DFT results

Q: What does r²SCAN give for Ca2B2SiO7 (space group P-421m) (+2% uniaxial strain along [100])?
A: The lattice constant c is 4.797 Å, the crystallographic density Dx is 3.261 g/cc, the mean distance to the closest neighbouring atom is 1.641 Å, the minimum first-shell coordination distance d_min of B is 1.383 Å, the maximum first-shell bond length around boron is 1.609 Å and the average Poisson strain is -0.492 %.
Experiment gives unstrained Ca2B2SiO7 (P-421m) a = 7.125, c = 4.818 Å (diffraction).

Task: estimate the GGA-PBEsol result for CdCl3 (space group C2).
Answer: average nearest-neighbor distance at the 2-coordinate Cl site 2.407 Å

Q: What does r²SCAN give for Hf2Cu2AlSiAs2 (space group P-4m2)?
A: The calculated VBM–CBM gap is 0.00 eV.

Q: What does GGA-PBEsol give for BaLaNSe (space group Pca21)?
A: The hole conductivity effective mass (directional harmonic mean) is 1.556 m_0.

Q: What does MACE-MPA-0 (machine-learned potential) give for ZrPd5Zn (space group P4/mmm)?
A: The atomic volume is 16.7 Å3/atom.

Q: What does rVV10 give for C16H10ZnN4S4 (space group C2)?
A: The hole conductivity effective mass (directional harmonic mean) is 4.163 m_0.

Task: estimate the r2SCAN+D3(BJ) result for RbZnCO3F (space group P-6m2) (remark: doubtful).
Answer: hole conductivity effective mass (directional harmonic mean) 2.399 m_0

Task: estimate the r2SCAN+rVV10 result for C6H12Cl2HgN4Se3 (space group P-1).
Answer: atomic volume 13.0 Å3/atom

Q: What does GGA-PBEsol give for LaBi2O4Cl (space group P4/mmm) (+0.5% biaxial strain in the (001) plane)?
A: The atomic volume is 17.5 Å3/atom.

Task: estimate the HSE result for LiSeAsS (space group Cm) (-0.5% equibiaxial strain in (100)).
Answer: calculated minimum direct band gap 0.914 eV and median energy of optical excitations 1.651 eV

Task: estimate the HSE result for RbAgSiF6 (space group P312).
Answer: me* 0.68 m_0

Q: What does LDA give for TlPbI2Br (space group Pmmm) (external pressure of 2 GPa)?
A: The hole conductivity effective mass (directional harmonic mean) is 0.276 m_0.